With PET-OMat-S (machine-learned potential), we obtain for LiNbO3-type lithium metatantalate an atomic volume of 11 Å³ per atom. Measurements on it find a volume of 10.56 Å³/atom (diffraction).
Calculations on sodium metaantimonite (NaSbO$_2$) [C2/c] with PBEsol yield a softest optical mode frequency at q = 0 (negative if unstable) of 68.44 cm-1.
Calculations on ScInO$_3$ [R-3] with SevenNet-l3i5+D3(BJ) (machine-learned potential) yield an elastic stiffness constant C$_{44}$ of 68.78 GPa, a Poisson's ratio (Voigt–Reuss–Hill average) of 0.323, a polycrystalline longitudinal sound velocity of 6.758 km s⁻¹, a speed of sound (shear waves, polycrystal) of 3.456 km s⁻¹ and a Θ$_D$ (elastic) of 498.3 K.
Calculations on As incorporated on the Se sublattice (AsSe) (site 1 of 2) in ordered In$_{0.25}$Ga$_{0.75}$Te$_{0.5}$Se$_{0.5}$ [P3m1] (with 25% arsenic) with PBE+D3(BJ) (remark: doubtful) yield a M$_{tot}$ per cell of 0.101 Bohr magnetons and a maximum local spin moment of 0.025 Bohr magnetons.
Calculations on the (010) surface plane of ordered Cd$_{0.6}$Zn$_{0.4}$S [Cm] (7.9 Å slab) with PBEsol yield an ionization potential (IP) of 6.0 eV.
With PET-OMAD-S (machine-learned potential), we obtain for the (100) surface plane of SrPd$_2$As$_2$ [P4/nmm] (4.5 Å slab) a surface energy per unit area of 0.7 J/m^2.
Calculations on neutral S on the Al site (SAl) in Al$_2$CS [R-3m] (calculated in a cell of 28 atoms) with WC yield a DOS within ~0.4 eV of E$_F$ of 0.093 states/eV per atom.
With PBE, we obtain for the (110) surface plane of Hf$_2$TiN$_3$ [I4/mmm] (8.9 Å slab) a workfunction of 2.2 eV.
With PBEsol, we obtain for a neutral O monovacancy (VO) in ordered Mg$_{0.5}$Zn$_{0.5}$O [R-3m] (pure-element reservoirs, 28-atom supercell) a formation energy E$_f$ of 5.1 eV.
With PBE, we obtain for the (11-20) surface plane of AgCuCl$_2$ [P3m1] (7.9 Å slab) an electron affinity χ of 4.1 eV.
Calculations on Au incorporated on the Ni sublattice (AuNi) in C16 Zr$_2$Ni [I4/mcm] (1-in-8 replacement) with PBE yield a substitution energy of -0.1 eV.
With PBE, we obtain for the (110) surface plane of α-copper indium selenide (4.1 Å slab) an ionization potential (IP) of 5.3 eV. In experiments on CuInSe2 (I-42d), the ionisation energy is 5.65 eV (single crystal, (011) face, photoelectron spectroscopy).
With MACE-MPA-0 (machine-learned potential), we obtain for the (110) surface plane of WCrSi$_4$ [C2/m] (11.6 Å slab) a surface energy per unit area of 2.0 J/m^2.
With PBE+D3(BJ), we obtain for a 2D form of CdI2-type platinum(IV) oxide (3-layer stack) a calculated lowest direct bandgap of 1.971 eV.
Calculations on a (001) film of RhCo2 (about 12 Å thick ({110} on the underlying cubic axes), with Ru for the outermost Co) with WC yield a magnetization M of 0.8 μB per atom.
Calculations on the (0001) surface plane of Na3As-type trirubidium arsenide (16.3 Å slab) with PET-OMat-S (machine-learned potential) yield a surface energy per unit area of 0.1 J/m^2.
Calculations on the (110) surface plane of Ta$_2$CuAl [Pmmm] (7.0 Å slab) with PET-MAD-S 1.6 (machine-learned potential) yield a surface energy per unit area of 2.2 J/m^2.
With PET-OMat-S (machine-learned potential), we obtain for ZrWC$_2$ [P-6m2] a bulk modulus B$_0$ of 267 GPa.
With PBE+D3(BJ), we obtain for ordered AgAl$_{0.5}$Ga$_{0.5}$OSe [Pm] an atomic volume of 17 Å³ per atom.
With LDA, we obtain for the (11-20) surface of Cs2FI [R-3m] (9.6 Å film) an electron affinity χ of 2.1 eV.
With HSE06, we obtain for the (100) surface plane of tetragonal zirconium oxide (12.7 Å slab) a calculated lowest direct bandgap of 4.937 eV. In the lab, ZrO2 (tetragonal, P42/nmc) shows a smallest direct gap of 5.87 eV (film, nanostructure, 5 nm layers in Al2O3 nanolaminate, Al2O3 absorption subtracted, optical transmission and reflection).
With vdW-DF-C09, we obtain for Nb incorporated on the Mo sublattice (NbMo) in ordered W$_{0.5}$Mo$_{0.5}$ [Cmmm] (with 6.25% niobium) a DOS within ~0.4 eV of E$_F$ of 0.535 states/eV per atom.
With PBEsol, we obtain for Pd incorporated on the Pt sublattice (PdPt) in orthorhombic platinum monosilicide (doped with 12.5% palladium and biaxially strained by -2% in the (001) plane) an a-axis length of 5.473 Å, a b-axis lattice constant of 3.535 Å, a unit cell dimension c of 6.032 Å, a mean distance between the dopant and its 10 nearest neighbours of 2.638 Å and a change in average atomic volume of -0.041 %.
Calculations on WRuSi [P-62m] with PBE yield a DOS within ~0.4 eV of E$_F$ of 0.866 states/eV per atom.